HISS gives KSrTlCl6 in P312 a theoretical band gap of 4.3 eV. HSE06 hybrid DFT predicts that TaMo3 in P2/m, #10 has a theoretical band gap of 0.0 eV. HSE06 hybrid DFT predicts that Hf2FeCoAl8 in I4/mmm, #139 has a theoretical band gap of 0.0 eV. rMS-RPBEl predicts that Ti2Al in P6_3/mmc, #194 (in the unit cell of Ti2Sn) has a theoretical band gap of 0.0 eV. DFT-LDA predicts that CaSnPbTe3 in Imm2, #44 has a theoretical band gap of 0.8 eV. rev-vdW-DF2 gives AuGaSe2 in P-4m2, #115 a theoretical band gap of 0.0 eV. DFT-LDA gives InAl5N4P2 in P3m1, #156 (in the unit cell of GaAl5N4P2) a theoretical band gap of 0.0 eV. HSEsol gives TiPd4 in I4/m, #87 (in the unit cell of TiCu4) a theoretical band gap of 0.0 eV. DFT-LDA predicts that CuGa2AsTe2 in I-4m2, #119 (remark: doubtful: the gap is so narrow that the bands may be crossed or inverted) has a theoretical band gap of 0.1 eV. DD-RSH-CAM gives ZnCdS2 in Pmc2_1, #26 a theoretical band gap of 3.3 eV. DD-r²SCANH predicts that Ga2TeS in P6_3mc, #186 has a theoretical band gap of 1.8 eV. HSE06 hybrid DFT gives HfZrZnGa in I-4m2, #119 a theoretical band gap of 0.0 eV. RS-DDH+SOC predicts that MoW2N6 in C222 has a theoretical band gap of 1.2 eV. DD-r²SCANH gives AtCl3 in Cmc2_1, #36 a theoretical band gap of 2.8 eV. DD-PBE0 predicts that NaLuPo2 in R-3m, #166 (+2.4% strain along [11-20], no Poisson relaxation) has a theoretical band gap of 1.7 eV. vdW-DF gives Cs2RbRhF6 in R-3, #148 a theoretical band gap of 2.0 eV. HSE06 hybrid DFT gives TaMn2 in I4/mmm a theoretical band gap of 0.0 eV. r²SCAN+D3(BJ) gives GeAsSe in Pnna a theoretical band gap of 1.9 eV. SCAN+rVV10 predicts that Ga4PAs3 in Amm2 has a theoretical band gap of 1.1 eV. Measurements on Ga4PAs3 (alloy, F-43m) find a band gap of 1.72 eV (film, photoluminescence). HSE06 hybrid DFT predicts that VTa2B2 in P4/mbm, #127 has a theoretical band gap of 0.0 eV. B1WC predicts that Ga2Al2PAs3 in Amm2, #38 has a theoretical band gap of 1.9 eV. r²SCAN+rVV10 gives strontium yttrate in Fd-3m, #227 a theoretical band gap of 4.3 eV. Measurements on SrY2O4 (Pnma) find a band gap of 6.1 eV (vacuum-ultraviolet reflectance). DD-r²SCANH predicts that KAgO2 in C2/c (+1% biaxial strain in the (001) plane) has a theoretical band gap of 4.0 eV. DFT (PBEsol) predicts that SiSn in Pmma, #51 (+2.4% (001) biaxial strain) has a theoretical band gap of 0.0 eV. r2SCAN meta-GGA predicts that RbKLi2Se2 in P4mm, #99 (in the unit cell of RbKLi2S2) has a theoretical band gap of 3.5 eV. HSE06 hybrid DFT gives gadolinium disilicate in C2/m, #12 (biaxially strained by +1.5% in the (100) plane, cell otherwise fixed) a theoretical band gap of 6.2 eV. HSE06 hybrid DFT gives MgCdHg3S5 in R3m, #160 a theoretical band gap of 1.1 eV. optB86b-vdW predicts that Lu2Sc2S4BrCl3 in Fmm2, #42 has a theoretical band gap of 2.1 eV. r²SCAN+SOC gives TaVMoRu in P4mm a theoretical band gap of 0.0 eV. HSE06 hybrid DFT gives zinc telluride in P4_2/mnm, #136 a theoretical band gap of 2.3 eV. In the lab, ZnTe (F-43m) shows a band gap of 2.26 eV. optB86b-vdW predicts that Ti6AgSn2 in P-62m, #189 has a theoretical band gap of 0.0 eV. DFT (PBEsol) predicts that Sc2HfPd in P4/mmm, #123 (in the unit cell of Sc2HfCu) has a theoretical band gap of 0.0 eV.